Calculated properties

At the SevenNet-l3i5 (machine-learned potential) level, ScNbO4 [Cmmm] (-1.6% uniaxial strain along [100]) shows an atomic volume of 12.2 Å³ per atom.

At the DFT-r2SCAN level, RbCoGaF6 [P-31m] shows an atomic volume of 16.6 Å³ per atom.

At the DFT-r2SCAN level, tetragonal CoPt2Ni3Si6 [No. 99] shows an atomic volume of 12.5 Å³ per atom.

At the DFT-r2SCAN level, Ti4Ag3Au5 [I4mm] (I4mm order with 60% unlike pairs) shows an atomic volume of 17.3 Å³ per atom.

According to MACE-MPA-0 (machine-learned potential), tetragonal NpRh2Ge2 [No. 139] has an atomic volume of 17.8 Å³ per atom.

According to DFT-PBEsol, Al5N3PAs [R3m] has an atomic volume of 14.0 Å³ per atom.

According to DFT-PBEsol, rhombohedral Zr5In2C3 [No. 166] has an atomic volume of 16.9 Å³ per atom.

According to DFT-r2SCAN, orthorhombic La2In2Ge [No. 63] has an atomic volume of 28.8 Å³ per atom.

At the EAM (force field) level, Ta2Cu3 [I4/mmm] shows an atomic volume of 13.7 Å³ per atom.

According to r²SCAN+D3(BJ), monoclinic Y3ScAl4O12 [No. 6] has an atomic volume of 9.9 Å³ per atom.

According to DFT-HSE06, InGaS3 [P61] (-1% biaxial strain in the (0001) plane) has an atomic volume of 23.8 Å³ per atom.

According to HSE06+D3, HfTiSnS6 [R3] has an atomic volume of 22.0 Å³ per atom.

At the DFT-r2SCAN level, monoclinic Cs4Li3AgTi2Te8 [No. 5] (biaxially strained by +2% in the (001) plane) shows an atomic volume of 38.0 Å³ per atom.

According to DFT-PBEsol, tetragonal CrCo2NiN [No. 123] has an atomic volume of 10.0 Å³ per atom.

According to MS-B86bl, Mg2CuGaSe4 [I-4] has an atomic volume of 24.6 Å³ per atom.

According to DFT-PBEsol, orthorhombic PbZn4S3Se2 [No. 44] has an atomic volume of 22.9 Å³ per atom.

When HfCo2Sn (Fm-3m) is measured, the volume is 15.03 Å³/atom (diffraction). According to PET-OMat-S (machine-learned potential), HfCo2Sn [Pm-3m] has an atomic volume of 15.6 Å³ per atom.

At the CHGNet 0.3.0+D3(BJ) (machine-learned potential) level, C6H11NSe5 [P1] shows an atomic volume of 12.1 Å³ per atom.

At the DFT-r2SCAN level, tetragonal LaFe4Al8 [No. 139] (alternating spin-up and spin-down (110) planes) shows an atomic volume of 15.2 Å³ per atom.

According to SevenNet-0 (machine-learned potential), monoclinic TiNbSe4 [No. 12] has an atomic volume of 26.5 Å³ per atom.

At the OFR2 level, Lu3PbC [Pm-3m] shows an atomic volume of 21.1 Å³ per atom.

According to SevenNet-l3i5+D3(BJ) (machine-learned potential), triclinic C16H22Br6F2P2Sn [No. 2] has an atomic volume of 13.0 Å³ per atom.

At the r²SCAN+D3(BJ) level, monoclinic Nb2Re2S7Te [No. 6] shows an atomic volume of 19.2 Å³ per atom.

At the PET-OMat-S (machine-learned potential) level, tetragonal Ti2Fe2Rh2GaAl [No. 115] shows an atomic volume of 13.3 Å³ per atom.